Computed values

We ran GLLB-SC on Ge₂SSe in Pmn2₁, no. 31 ((010)-plane biaxial strain: -1.5%, cell clamped out of plane) and found that its hole effective mass m_h* harmonically averaged over directions is 0.271 m_0.
When AuMnAs in P4/nmm, no. 129 is calculated with PBE (remark: not the ground state), the magnetic moment per atom is 0.00 μB/atom.
We ran MACE-MPA-0 (machine-learned potential) on Sr₂Zr₇O₁₆ in R3̄, no. 148 and found that its average volume per atom is 13.2 A^3/atom.
We ran rSCAN on a sheet of BiSbSeTe2 (+1% biaxial strain in its plane) (remark: doubtful) and found that its ionization potential (IP) is 5.59 eV.
We ran LDA on TaZr₂C₂N in P3m1, no. 156 (remark: doubtful: it includes the strain energy of another functional's geometry) and found that its formation energy from the elements is -1.22 eV per atom.
We ran SevenNet-l3i5 (machine-learned potential) on HfSiO₄ in R3̄m, no. 166 and found that its formation energy from the elements is -3.06 eV per atom. In the lab, HfSiO4 (I41/amd) shows a formation enthalpy of -2050 kJ/mol (powder, 298 K, drop solution calorimetry).
We ran PET-OMAD-S (machine-learned potential) on CsCdBr₃ in P6₃/mmc, no. 194 (uniaxially strained by +1% along [112̄0]) and found that its ΔE vs. the undeformed cell is 0.220 meV per atom and its stress along the uniaxial loading direction (positive for tension) is 0.206 GPa.
When MnCoNi₂ in Pmmm, no. 47 (uniaxially strained by -2.4% along [100]) is calculated with PET-OMat-S (machine-learned potential), the average volume per atom is 11.2 A^3/atom.